Computed values

According to HSE06, Fe2YO (Imma, no. 74) (-1.5% strain applied along the [010] axis) has a calculated band-gap energy of 0.00 eV.
According to DD-r²SCANH, K2ZrCl4Br2 (I4/m, no. 87) has a calculated band-gap energy of 6.27 eV.
According to WC, Co2PtGa3 (P4/mmm) has a density of states N(E) averaged over approximately EF ± 0.2 eV of 0.356 states/eV per atom.
At the HSE06 level, Fe2Co5Ni (I4/mmm, no. 139) (-1% strain applied along the [001] axis) shows a calculated band-gap energy of 0.00 eV.
According to PET-MAD-S 1.6 (machine-learned potential), CdMoIr2 (P4/mmm) has a single-crystal elastic constant C44 of 116.7 GPa, a Poisson's ratio (Voigt–Reuss–Hill average) of 0.288, an isotropic aggregate VP of 4.557 km s⁻¹, a S-wave velocity of the polycrystalline material of 2.485 km s⁻¹ and an elastic Debye temperature θD of 330.0 K.
At the SCAN level, Ag3NbSe3Te (R3m) (remark: doubtful: it includes the strain energy of another functional's geometry) shows a formation enthalpy of -0.41 eV/atom.
At the PBEsol level, MgCo6GaC2 (Fm-3m, no. 225) (+3% strain applied along the [111] axis) shows a cell volume per atom of 10.3 Å3/atom.
At the PET-OMat-S (machine-learned potential) level, Ti4AlC2N3 (R3m) shows a formation enthalpy of -1.30 eV/atom.
As measured, Si3N4 (amorphous) has an electron mass of 0.5 m_e (film, approximate value). According to GFN1-xTB (tight binding), gamma-Si3N4 (Fd-3m, no. 227) has an electron band mass of 1.06 m_e.
At the HSE06 level, Ba3ZrTi2O9 (Pmm2, no. 25) (external pressure of 1.5 GPa) shows a calculated minimum direct band gap of 3.976 eV.
According to LAK, CaFeIrGe2 (I-4m2) has a density of states N(E) averaged over approximately EF ± 0.2 eV of 0.448 states/eV per atom, a spin polarization around the Fermi energy of -2.41 % and a maximum site-projected spin moment of 3.003 μ_B.
As measured, unstrained RuO2 (P42/mnm) has a volume of 10.46 Å³/atom (diffraction). At the GFN1-xTB (tight binding) level, rutile-type RuO2 ((001) plane strained biaxially by -3%) shows a cell volume per atom of 10.1 Å3/atom.